First-principles data

Calculations on orthorhombic Fe1 Pt1 Si1 (space group Fdd2, #43) with PBE yield a formation energy of -0.18 eV per atom.
With LDA, we obtain for orthorhombic In3 Sb1 (space group Pmm2, #25) a formation energy of 0.04 eV per atom.
With PBEsol, we obtain for cubic Na3SbO4 (trisodium antimonate) (space group P-43n, #218) (+1% biaxial strain in the (111) plane) an electron effective mass of 0.40 electron masses.
Calculations on orthorhombic ordered Sn0.25Si0.25Ge0.5 (space group Fmm2, #42) with PBEsol yield a volume of 26.2 Å³ per atom.
With HSE06@PBE, we obtain for InGa3S4 (space group P3m1) a calculated smallest direct gap of 2.021 eV.
Calculations on Zn3PbSn2P6 (space group P-4m2) with SevenNet-l3i5 (machine-learned potential) yield a formation energy of -0.14 eV per atom.
With GFN1-xTB (tight binding), we obtain for monoclinic ordered InP0.75As0.25 (space group Cm, #8) an elastic Debye temperature of 237.9 K.
Calculations on 6H-ZnSe (space group P63mc) with PBE yield a volume of 23.6 Å³ per atom. Measurements on ZnSe (F-43m) find a volume of 22.76 Å³/atom (diffraction).
With PBEsol, we obtain for TaNbCN (space group P3m1) (+2.4% biaxial strain in the (11-20) plane) a density of states within about 0.2 eV of the Fermi level of 0.598 states/eV per atom, an energy relative to the unstrained cell of 14.89 meV/atom and a mean in-plane stress, positive in tension of 7.841 GPa.
With PBEsol, we obtain for rhombohedral ordered CdSe0.5Te0.5 (space group R-3m, #166) a lattice constant a of 4.093 Å, a lattice constant c of 20.44 Å, a density of 7.249 g/cm³, a mean distance to the nearest neighbour of 2.879 Å, a shortest distance from Cd to its first shell of neighbours of 2.844 Å and a longest distance from Cd to its first shell of neighbours of 2.985 Å.
With PBE, we obtain for WTiC2 (space group R-3m) a lattice constant a of 3.069 Å, a lattice constant c of 15.12 Å, a density of 10.32 g/cm³ and a mean distance to the nearest neighbour of 2.172 Å.
Calculations on hexagonal ordered Ta0.5Nb0.5SSe (space group P-6m2, #187) with PBE+D3(BJ) yield a volume of 20.0 Å³ per atom.
With PET-OMAD-S (machine-learned potential), we obtain for tetragonal Cs2AgBiBr6 (caesium silver bismuth bromide) (space group P4/mmm, #123) (+4.5% uniaxial strain along [100], other dimensions held) an energy relative to the unstrained cell of 9.868 meV/atom and a uniaxial stress, positive in tension of 1.799 GPa.
Calculations on hexagonal Cr1 Ge3 Y1 (space group P6_3/mmc, #194) with PET-OMat-S (machine-learned potential) yield a lowest optical phonon at the zone centre (negative if imaginary) of 34.31 cm⁻¹.
Calculations on hexagonal Au1 Na1 Se1 (space group P6_3/mmc, #194) with PET-MAD-S 1.6 (machine-learned potential) yield a volume of 23.0 Å³ per atom.
Calculations on cubic Ba2 Mn1 O6 Zr1 (space group Fm-3m, #225) with PBE+U yield a lattice constant a of 8.150 Å.
With PBE, we obtain for layered perovskite Li2SrTa2O7 (space group I4/mmm, #139) a volume of 12.2 Å³ per atom. As measured, it has a volume of 11.83 Å³/atom (diffraction).
Calculations on orthorhombic ordered Hf0.25Ti1.75N (space group Imm2, #44) with PBEsol yield a volume of 12.4 Å³ per atom.
With PBEsol, we obtain for CoNb3S6 (space group P6322) (-1.5% biaxial strain in the (0001) plane) a density of states within about 0.4 eV of the Fermi level of 0.479 states/eV per atom, an energy relative to the unstrained cell of 6.517 meV/atom and a mean in-plane stress, positive in tension of -4.250 GPa.
With PBEsol, we obtain for Hf2ZrCN2 (space group I4/mmm) a density of states within about 0.2 eV of the Fermi level of 0.246 states/eV per atom, a Drude plasma energy (mean over directions) of 6.537 eV, a Drude plasma energy (in the basal plane) of 7.286 eV, a Drude plasma energy (along c) of 4.690 eV, a resistivity times mean free path, ρλ (mean over directions) of 10.50 10⁻¹⁶ Ω m² and a resistivity times mean free path, ρλ (in the basal plane) of 8.614 10⁻¹⁶ Ω m².
Calculations on HfSiC2 (space group P3m1) with r2SCAN yield a volume of 13.1 Å³ per atom.
With PBE, we obtain for TaNbN2 (space group P4/mmm) a formation energy of -0.92 eV per atom.
With PW91, we obtain for tetragonal W2B (tungsten hemiboride) (space group I4/mcm, #140) (-3% biaxial strain in the (001) plane, other dimensions held) a density of states within about 0.2 eV of the Fermi level of 0.524 states/eV per atom.
With MACE-MPA-0 (machine-learned potential), we obtain for VTiSi (space group F-43m) a bulk modulus of 112 GPa.